Compound & Symmetry & Case & Functional & Remark & Result & experiment \\
\hline
Ta$_{2}$ReTc & No. 225 & - & DFT-PBEsol & - & formation energy -0.45 eV per atom & - \\
LaV$_{2}$Si$_{2}$C & No. 123 & - & DFT-r2SCAN & - & largest atomic moment 0.68 μB; magnetisation 0.21 T; size of the spin polarisation at Fermi level 0.0 %; lead of parallel spins over the best other order 15 meV per magnetic atom & - \\
GdMg$_{4}$Pt & No. 189 & - & DFT-r2SCAN & - & density 5.61 g/cm³; energy above competing phases 153 meV/atom; cohesive energy 3.09 eV/atom; states at Fermi level 0.63 per eV per atom & - \\
LiGaH4 & I41/a & - & DFT-r2SCAN & - & calculated least direct gap 4.26 eV & - \\
Pb$_{2}$HgCrO$_{6}$ & No. 11 & - & DFT-r2SCAN & - & volume 16.3 Å³ per atom & Pb2HgCrO6 (P-1): volume 16.56 Å³/atom (293 K, diffraction) \\
NaCl-type dysprosium monosulfide & - & - & r2SCAN+rVV10 & - & formation energy -2.31 eV per atom & - \\
LiCaCuF$_{6}$ & No. 163 & - & DFT-r2SCAN & - & volume 11.9 Å³ per atom & - \\
Na$_{2}$ZnTiO$_{4}$ & No. 13 & - & DD-r2SCANH with spin-orbit coupling & - & excess of the least direct gap over the band gap by DD-r2SCANH 0.04 eV & - \\
Ti$_{5}$B$_{2}$C$_{4}$ & No. 166 & - & DFT-PBE & - & density 4.55 g/cm³; energy above competing phases 226 meV/atom; cohesive energy 7.06 eV/atom; states at Fermi level 0.46 per eV per atom & - \\
CoOF (cobalt(III) oxyfluoride) & No. 62 & nonmagnetic calculation & r2SCAN+U & - & formation energy -1.45 eV per atom & - \\
GdPt3B & P4mm & - & DFT-r2SCAN & - & calculated band gap 0.00 eV & - \\
Ba$_{2}$SnPoO$_{6}$ & No. 87 & - & r2SCANh & - & volume 15.4 Å³ per atom & - \\
BiAuOI$_{2}$ & No. 67 & - & r2SCAN+rVV10 & - & net magnetic moment 0.00 μB per atom & - \\
Sn2P2S6 & P-1 & - & r2SCAN+rVV10 & - & calculated least direct gap 2.39 eV & - \\
Rb2CrF6 & Fm-3m & - & r2SCAN+U & - & formation energy -2.98 eV per atom & - \\
MgRh$_{2}$Sn & No. 225 & - & DFT-r2SCAN & - & formation energy -0.67 eV per atom & - \\
Pd$_{3}$Bi & No. 123 & - & DFT-r2SCAN & - & density 12.69 g/cm³; cohesive energy 3.88 eV/atom; states at Fermi level 0.44 per eV per atom & - \\
CsBO$_{2}$ (caesium metaborate) & No. 227 & - & DFT-HSE06 & - & calculated least direct gap 7.86 eV; density 6.23 g/cm³; energy above competing phases 595 meV/atom & CsBO2 (cubic): density 3.7 g/cm³ (approximate) \\
Li$_{8}$N$_{2}$Te & No. 109 & - & DFT-r2SCAN & - & formation energy -0.68 eV per atom & - \\
Cs2CuAuO2 & Imm2 & - & HSE06+D3 & - & net magnetic moment 0.00 μB per atom & - \\
Au$_{2}$SeO$_{4}$ & No. 88 & nonmagnetic calculation & DFT-PBE & - & density 2.39 g/cm³; cohesive energy 3.23 eV/atom & - \\
MnGeN$_{2}$ (manganese germanium nitride) & No. 115 & - & DFT-PBEsol & - & volume 11.2 Å³ per atom & - \\
MgCoMnF6 & P42nm & - & r2SCAN+U & - & density 3.91 g/cm³; energy above competing phases 6 meV/atom & - \\
CaFe$_{2}$O$_{4}$ (monocalcium ferrite) & No. 20 & - & DFT-PBE & - & density 3.27 g/cm³; energy above competing phases 22 meV/atom; cohesive energy 5.26 eV/atom & CaFe2O4 (Pnma): density 4.81 g/cm³ \\
CaHfCl$_{6}$ & No. 149 & - & r2SCAN+rVV10 & - & net magnetic moment 0.00 μB per atom & - \\
Rb$_{2}$CdO$_{2}$ & No. 60 & - & r2SCAN+rVV10 & - & volume 20.7 Å³ per atom & - \\
Rb$_{2}$PtO$_{2}$ & No. 71 & - & DFT-r2SCAN & - & bulk modulus 63 GPa & - \\
LiV$_{2}$O$_{4}$ & No. 51 & - & PET-OMat, harmonic (on a structure that the potential relaxed and DFT didn't) & - & lowest optical phonon at Γ (negative if imaginary) by a learned potential -61 cm⁻¹; highest phonon at Γ without the LO shift by a learned potential 645 cm⁻¹; lowest phonon among the waves that double the cell (negative if imaginary) by a learned potential -63 cm⁻¹; most imaginary phonon (negative, or 0 if there is none) by a learned potential -63 cm⁻¹; top of the phonon spectrum by a learned potential 652 cm⁻¹ & - \\
Cr(OH)Br$_{2}$·H$_{2}$O & No. 8 & - & r2SCAN+U+rVV10 & - & calculated least direct gap 2.10 eV & - \\
lithium aluminum selenide & Cmmm & - & DFT-HSE06 & - & calculated band gap 3.23 eV & LiAlSe2 (Pna21): band gap 3.6 eV (powder, optical band gap) \\
KTm(SO4)2 & C2/m, no. 12 & - & DFT-r2SCAN & 4f levels left out & calculated band gap 6.44 eV & - \\
TlSbS$_{2}$ (thallium antimony disulfide) & No. 166 & - & r2SCAN+rVV10 & - & net magnetic moment 0.00 μB per atom & - \\